HSE06 hybrid DFT predicts that cubic MoV [Fd$\bar{3}$m, No. 227] has an elastic stiffness c44 of 5.01 GPa and a Poisson's ratio (Voigt–Reuss–Hill average) of 0.446.
HSE06 hybrid DFT predicts that tetragonal ZnNiPtTi [I$\bar{4}$m2, No. 119] (uniaxially strained by -0.75% along [100]) has a calculated electronic band gap of 0.00 eV.
rVV10 predicts that tetragonal WAg$_{2}$S$_{4}$ [I$\bar{4}$2m, No. 121] has a lowest optical-branch frequency at the BZ center (negative for an imaginary mode) of 41.76 cm-1.
rigid-ion Morse (force field) predicts that trigonal ZrSi$_{2}$O$_{6}$ [P$\bar{3}$1m, No. 162] has a mean atomic volume of 9.7 Å³ per atom.
PET-MAD-S 1.6 (machine-learned potential) predicts that orthorhombic AuKNaAs [Ama2, No. 40] has an E$_{form}$ of -0.58 eV/atom.
r2SCAN meta-GGA predicts that Ga2Al2N3P [P3m1] has an E$_{form}$ of -0.81 eV/atom.
r²SCAN+D3(BJ)-ATM predicts that rhombohedral Sc$_{2}$MgGeO$_{6}$ [R3, No. 146] has an electron effective mass of 0.97 mₑ.
HISS predicts that PtAu5 [Cmmm] has a mean atomic volume of 17.1 Å³ per atom.
PET-OMat-S (machine-learned potential) predicts that tetragonal GaY$_{3}$ [P4/mmm, No. 123] has an E$_{form}$ of -0.29 eV/atom.
DFT (PBEsol) predicts that VInO$_{4}$-V (at a pressure of 3 GPa) (remark: without LO-TO splitting) has a highest Γ-point phonon frequency of 820 cm-1. Experimentally, VInO4 (Cmcm) at ambient pressure has a highest zone-centre phonon of 918 cm⁻¹ (Raman).
HSE06 hybrid DFT predicts that monoclinic AlIn$_{2}$Ir$_{2}$ [C2/m, No. 12] has a calculated electronic band gap of 0.00 eV.
HSE06 hybrid DFT predicts that rhombohedral In$_{2}$ScNaCl$_{6}$ [R3, No. 146] has a calculated electronic band gap of 4.29 eV.